Simulation summary

PET-OMat-S (machine-learned potential) run on WSi2 in P6422, on the lattice of TaSi2 finished: shear modulus (Hill average) = 93.96 GPa, Young's modulus (Hill average) = 233.3 GPa, elastic constant C11 = 245.8 GPa, elastic constant C12 = 44.80 GPa, elastic constant C13 = 130.8 GPa, elastic constant C33 = 306.9 GPa; vs experimental value: unstrained WSi2 (I4/mmm): shear modulus 204 GPa, Young's modulus 468 GPa
rev-vdW-DF2 run on ReSnTe4 in #187 finished: density of states within about 0.2 eV of the Fermi level = 0.719 states/eV per atom
PBE+D3(BJ) run on AgAuO in Cmme, +0.8% uniaxial strain along [100] finished: calculated smallest direct gap = 0.624 eV
PBEsol run on Mg3Sb2 in P-3m1 (remark: doubtful: the k-points may have missed a band edge, or a crossing of bands) finished: calculated band gap = 0.18 eV; vs experimental value: band gap 0.82 eV (0 K)
PBEsol run on CuPt-ordered GaInSb2 in #160, at a pressure of 8 GPa finished: lattice constant a = 4.276 Å, lattice constant c = 21.07 Å, density = 6.393 g/cm³, mean distance to the nearest neighbour = 2.584 Å, shortest distance from Sb to its first shell of neighbours = 2.541 Å, longest distance from Sb to its first shell of neighbours = 2.699 Å
PBEsol run on Si2ZrO6 in #71 finished: calculated band gap = 1.89 eV
mBJ run on α-magnesium sulfate finished: mean electron mass = 0.57 m_e
PBEsol run on cubic barium zirconate (remark: doubtful) finished: hole mass (harmonic mean over directions) = 1.182 m_e
PBE run on K2Fe12P7 in P-6 finished: net moment = 0.51 μB/atom
PET-OMAD-S (machine-learned potential) run on LiMg14SbO16 in P4/mmm, -1.5% biaxial strain in the (110) plane finished: energy relative to the unstrained cell = 4.673 meV/atom, mean in-plane stress, positive in tension = -5.181 GPa
PBEsol run on Cd2SSe in #166 finished: density = 6.628 g/cm³, mean distance to the nearest neighbour = 2.750 Å, lattice constant a = 3.899 Å, lattice constant c = 38.36 Å, mean distance from the Cd site to its 6 nearest neighbours = 2.761 Å
rev-vdW-DF2 run on MoW3Se4Te4 in #6, uniaxial strain ∥ [100]: +1.2% finished: calculated smallest direct gap = 0.899 eV
HSE06@PBE run on MoWO6 in #139, (100) in-plane biaxial strain of +1.5% finished: calculated band gap = 1.89 eV
SevenNet-l3i5 (machine-learned potential) run on NiAs in Cmc21 (remark: doubtful) finished: volume = 14.5 Å³/atom; vs experimental value: volume 14.27 Å³/atom (diffraction)
PBE run on RuVO4 in #65, uniaxial strain ∥ [001]: -1.2% finished: longest distance from V to its first shell of neighbours = 1.910 Å, mean transverse strain = 0.359 %
PBE0@PBE run on Al2LuYO6 in #164, (10-10) in-plane biaxial strain of +2% finished: calculated band gap = 6.04 eV